First-principles data

Compound & Symmetry & Case & Functional & Calculated electronic band gap [eV] & experimental value \\
\hline
LiInP & #164 & - & r²SCAN+rVV10 & 0.69 & - \\
InGa$_{2}$As$_{2}$Sb & #156 & - & DFT (PBEsol) & 0.00 & - \\
Al$_{2}$In$_{2}$PAsSb$_{2}$ & #8 & -1% uniaxial strain parallel to [100] & HISS & 0.82 & - \\
ScTiCu$_{4}$ZnAl & #123 & - & DFT-LDA & 0.00 & - \\
AsTe$_{2}$ & #12 & - & vdW-DF3-opt1 & 0.00 & - \\
Pb$_{2}$SeTe & #166 & biaxial ε$_{∥}$ = -3%, (0001) plane & HISS+SOC & 0.00 & unstrained PbSe0.5Te0.5 (alloy, Fm-3m): band gap 0.3 eV (300 K, optical gap) \\
Co$_{4}$P$_{4}$SeS$_{3}$ & #146 & - & DFT (PBEsol) & 1.02 & - \\
Sr$_{3}$OSe$_{2}$ & #164 & - & WC & 1.97 & - \\